{"compound": "LiMg₂Pt", "space_group": "Fm3̄m, cubic", "system": "(001) in-plane biaxial strain of +1%", "method": "revPBE", "remark": "without LO-TO splitting", "ω_max(Γ) [cm^-1]": 352}
{"compound": "TiS₂", "space_group": "P3̄m1, trigonal", "system": "(0001) in-plane biaxial strain of +3%", "method": "GFN1-xTB (tight binding)", "remark": "doubtful: it relaxed to a cell whose proportions differ from the given one's by over 8%; without LO-TO splitting", "ω_max(Γ) [cm^-1]": 301}
{"compound": "SiSn", "space_group": "P6₃mc, hexagonal", "system": "(0001) in-plane biaxial strain of -0.5%", "method": "PBE", "remark": "without LO-TO splitting", "ω_max(Γ) [cm^-1]": 339}
{"compound": "AlCu", "space_group": "P4/mmm, tetragonal", "system": "(001) in-plane biaxial strain of +2.25%", "method": "PBEsol", "remark": "without LO-TO splitting", "ω_max(Γ) [cm^-1]": 250}
{"compound": "MnFeCo", "space_group": "I4mm", "method": "MEAM (force field)", "remark": "without LO-TO splitting", "ω_max(Γ) [cm^-1]": 247}
{"compound": "La2PN", "space_group": "P4/mmm", "method": "MACE-MPA-0 (machine-learned potential)", "remark": "without LO-TO splitting", "ω_max(Γ) [cm^-1]": 245}
{"compound": "SiO2", "space_group": "I41/amd", "method": "BKS (force field)", "remark": "without LO-TO splitting", "ω_max(Γ) [cm^-1]": 1014, "measured": "SiO2 (rutile (stishovite), P42/mnm): highest zone-centre phonon 967 cm⁻¹ (Raman scattering)"}
{"compound": "In₃AlP₄", "space_group": "R3m, rhombohedral", "system": "(0001) in-plane biaxial strain of +2%, no out-of-plane cell relaxation", "method": "PBEsol", "remark": "without LO-TO splitting", "ω_max(Γ) [cm^-1]": 416}
{"compound": "CsCl-type LiAu", "space_group": "Pm3̄m, cubic", "method": "MACE-MPA-0 (machine-learned potential)", "remark": "without LO-TO splitting", "ω_max(Γ) [cm^-1]": 307}
{"compound": "MgCoO₂", "space_group": "P3m1, trigonal", "method": "PET-OMat-S (machine-learned potential)", "remark": "without LO-TO splitting", "ω_max(Γ) [cm^-1]": 616}
{"compound": "InGa₂N₃", "space_group": "I4̄m2, tetragonal", "method": "CHGNet 0.3.0 (machine-learned potential)", "remark": "without LO-TO splitting", "ω_max(Γ) [cm^-1]": 558}
{"compound": "GaAlN₂", "space_group": "P3m1, trigonal", "method": "r²SCAN", "remark": "without LO-TO splitting", "ω_max(Γ) [cm^-1]": 723}
{"compound": "Au₂NiAg", "space_group": "F4̄3m, cubic", "method": "PBE", "remark": "without LO-TO splitting", "ω_max(Γ) [cm^-1]": 160}
{"compound": "B4Al2Sb2PN3", "space_group": "Pm", "method": "MACE-MPA-0 (machine-learned potential)", "remark": "without LO-TO splitting", "ω_max(Γ) [cm^-1]": 935}
{"compound": "ScInN₂", "space_group": "C2/m, monoclinic", "method": "SevenNet-0 (machine-learned potential)", "remark": "without LO-TO splitting", "ω_max(Γ) [cm^-1]": 554}
{"compound": "GeSi₂", "space_group": "I4̄m2, tetragonal", "system": "(001) in-plane biaxial strain of -1%", "method": "Tersoff (force field)", "remark": "without LO-TO splitting", "ω_max(Γ) [cm^-1]": 522}
{"compound": "CdZnTe₂", "space_group": "P3m1, trigonal", "method": "Stillinger-Weber (force field)", "remark": "without LO-TO splitting", "ω_max(Γ) [cm^-1]": 265}
{"compound": "Pb₂CoMgO₄", "space_group": "P4/mmm, tetragonal", "method": "MACE-MPA-0 (machine-learned potential)", "remark": "doubtful: it relaxed to a cell whose proportions differ from the given one's by over 8%; without LO-TO splitting", "ω_max(Γ) [cm^-1]": 743}
{"compound": "Rb₂SrBaBr₆", "space_group": "P2₁/c, monoclinic", "method": "SevenNet-0 (machine-learned potential)", "remark": "without LO-TO splitting", "ω_max(Γ) [cm^-1]": 131}
{"compound": "Sc₃AlN₄", "space_group": "P4/mmm, tetragonal", "method": "PET-MAD-S 1.6 (machine-learned potential)", "remark": "without LO-TO splitting", "ω_max(Γ) [cm^-1]": 757}
{"compound": "Sn2CGe", "space_group": "P3m1", "method": "PET-OMat-S (machine-learned potential)", "remark": "without LO-TO splitting", "ω_max(Γ) [cm^-1]": 603}
{"compound": "antifluorite Rb₂Te", "method": "r²SCAN", "remark": "without LO-TO splitting", "ω_max(Γ) [cm^-1]": 83}
{"compound": "GeSnPCl", "space_group": "R3m, rhombohedral", "method": "PBEsol", "remark": "without LO-TO splitting", "ω_max(Γ) [cm^-1]": 233}
{"compound": "AlN", "space_group": "F4̄3m, cubic", "method": "r²SCAN", "remark": "without LO-TO splitting", "ω_max(Γ) [cm^-1]": 663, "measured": "AlN (F-43m): highest zone-centre phonon 646 cm⁻¹ (film, infrared spectroscopic ellipsometry)"}